Calculated properties

Task: estimate the HSE06+D3(BJ) result for laitakarite (Bi₄Se₃) (+1% (0001) biaxial strain).
Answer: calculated band gap Eg 0.0 eV

Q: What does PBE0+SOC give for Ba₃HfTiSnO₉ (space group P3m1)?
A: The calculated band gap Eg is 5.3 eV.

Task: estimate the HSE06 hybrid DFT result for CuAgCoBr₄ (space group I4̄).
Answer: calculated band gap Eg 3.1 eV

Q: What does PBEsol+SOC give for Sc2Pd3Pt (space group R-3m)?
A: The calculated band gap Eg is 0.0 eV.

Task: estimate the RS-DDH result for Cs₅AuO₂Te (space group P4/mmm).
Answer: calculated band gap Eg 3.2 eV

Q: What does WC give for SrPt2Zn3 (space group P6/mmm)?
A: The calculated band gap Eg is 0.0 eV.

Task: estimate the DFT-LDA result for LaInO₃ (space group P6₃/mmc) (under 16 GPa).
Answer: calculated band gap Eg 2.4 eV

Q: What does vdW-DF-cx give for K₂AlInO₄ (space group P2/m) (fixed K₂ScInO₄ cell)?
A: The calculated band gap Eg is 2.3 eV.

Q: What does AK13 give for 3R-MoSe₂ (-3% [112̄0] uniaxial strain)?
A: The calculated band gap Eg is 1.4 eV.
Experimentally, MoSe2 (3-layer polytype, R3m) has an optical gap of 1.4 eV (nanostructure, 2 layers, 4 K, photoluminescence).

Q: What does r²SCAN0 give for InGa₂Al₂Sb₅ (space group Cm)?
A: The calculated band gap Eg is 1.9 eV.

Task: estimate the HSE06 hybrid DFT result for BaPt₃Si₂ (space group P6/mmm).
Answer: calculated band gap Eg 0.0 eV

Q: What does HISS give for Ba₄Sc₄As₃P (space group I4mm)?
A: The calculated band gap Eg is 0.0 eV.

Q: What does HISS give for Sc₃Sb₂ (space group R3̄m)?
A: The calculated band gap Eg is 0.0 eV.

Task: estimate the GW (G0W0 from r²SCAN) result for Ca₃In₂O₆ (space group I4/mmm) (under 6 GPa).
Answer: calculated band gap Eg 2.6 eV

Q: What does DFT (PBEsol) give for NiAg₂SnTe₄ (space group I4̄2m)?
A: The calculated band gap Eg is 0.0 eV.

Task: estimate the HSE06 hybrid DFT result for MgPb₅SSe₅ (space group P2/m) (+4.5% biaxial (001) strain at constant perpendicular cell length).
Answer: calculated band gap Eg 1.1 eV

Q: What does AM05 give for MgTi₂Pt₂ (space group Immm)?
A: The calculated band gap Eg is 0.0 eV.

Task: estimate the HSE06 hybrid DFT result for SnGe₇C₂ (space group I4̄m2) (-1% (100) biaxial strain).
Answer: calculated band gap Eg 0.0 eV

Q: What does SCAN0 give for Sc₃Al₂N₅ (space group R3̄m) (+1% (0001) biaxial strain)?
A: The calculated band gap Eg is 2.6 eV.

Q: What does evGW0@r²SCAN give for NaLiAg₂HfS₄ (space group P4̄2m)?
A: The calculated band gap Eg is 3.2 eV.

Task: estimate the HSE06 hybrid DFT result for CsN₃ (space group R3̄m).
Answer: calculated band gap Eg 4.9 eV

Q: What does HSE06 hybrid DFT give for AgBa2Br5 (space group C2/c)?
A: The calculated band gap Eg is 3.6 eV.

Task: estimate the HSE06 hybrid DFT result for HfAuAl (space group P6₃/mmc).
Answer: calculated band gap Eg 0.0 eV

Q: What does HSE06 hybrid DFT give for In₅P₄Sb (space group I4̄m2)?
A: The calculated band gap Eg is 0.7 eV.